Simulation summary

According to DFT (r2SCAN), LaYCuSi3 [Fmmm, orthorhombic] has a volume of 20 Å³ per atom.
According to r2SCAN+U, Ba4NiTc2O12 [R-3m] has a volume of 14 Å³ per atom.
According to r2SCAN+rVV10, Ba2SnSbAs [P21/m, monoclinic] has a volume of 38 Å³ per atom.
At the DFT (r2SCAN) level, KSrBP2O8 [Cc, monoclinic] shows a volume of 14 Å³ per atom.
According to DFT (r2SCAN), SrMgSi [Pnma, orthorhombic] has a volume of 25 Å³ per atom.
At the DFT (r2SCAN) level, YNi2CuGa4 [R-3m, rhombohedral] shows a volume of 15 Å³ per atom.
At the DFT (r2SCAN) level, ordered Ba0.5Ca0.5ZnIn [P-3m1, trigonal] shows a volume of 27 Å³ per atom.
According to DFT (r2SCAN), ErNiGe2 [Cmcm, orthorhombic] has a volume of 17 Å³ per atom. In experiments on ErNiGe2 (Immm), the volume is 17.06 Å³/atom (293 K, diffraction).